DFT results

compound & space group & case & functional & calculated band gap [eV] & measured \\
\hline
sodium tantalum oxide (NaTa$_3$O$_8$) & Pmmn, orthorhombic & - & DFT-r2SCAN & 3.6 & - \\
VSe & Cmcm & - & DFT-PBE & 0.4 & - \\
silver vanadium niobium oxide (Ag$_2$VNbO$_6$) & Fm$\bar{3}$m, cubic & - & GLLB-SC & 1.5 & - \\
GeBiGa3Te7 & P3m1 & on the lattice of GeBiSb3Te7 & DFT-HSE06 & 0.0 & - \\
lanthanum scandium oxide (LaScO$_3$) & P6$_3$/mmc, hexagonal & - & DFT-HSE06 & 4.9 & LaScO3 (Pnma): band gap 6.0 eV (onset of optical conductivity) \\
LiLaTiO4 & P4/nmm & - & DFT-HSE06 & 3.9 & - \\
platinum sulfide (PtS) & P4$_2$/mmc, tetragonal & - & DFT-PBEsol & 0.4 & band gap 0.64 eV (tetragonal, B17, polycrystal, thermal gap, p-type) \\
TiSiO$_4$ & F$\bar{4}$3m, cubic & using the GeSiO$_4$ cell parameters & DFT-HSE06 & 6.4 & - \\
beryllium tin oxide (BeSnO$_2$) & I$\bar{4}$2d, tetragonal & - & mBJ & 1.2 & - \\
Ti2Zr2MoC5 & R3m & +3% biaxial strain in the (0001) plane, other dimensions held & DFT-PBEsol & 0.0 & - \\
intermetallic Pt$_2$NiCu$_9$ & P4/mmm, tetragonal & - & rSCAN & 0.0 & - \\
1T-HfS$_2$ & P$\bar{3}$m1, trigonal & uniaxially strained by -1% along [11$\bar{2}$0] & GW (G₀W₀@PBE) & 1.7 & unstrained HfS2 (1T, CdI2-type, P-3m1): band gap 1.99 eV (300 K, optical absorption) \\
ordered Mg$_{0.5}$Hg$_{0.5}$S & R3m, rhombohedral & -1.5% equibiaxial strain in (0001) & HSE06@PBE & 1.7 & - \\
tetragonal ZrO$_2$ & - & +1.2% equibiaxial strain in (001) & HSE06@PBE & 5.8 & unstrained ZrO2 (tetragonal, P42/nmc): band gap 5.8 eV \\
hcp Zn & - & uniaxially strained by +2% along [0001] & PBE+D3(BJ) & 0.0 & unstrained Zn (P63/mmc): band gap 0 eV (a metal, no gap) \\
Hf2Ta5N7 & C2/m & - & r2SCAN+SOC & 0.0 & - \\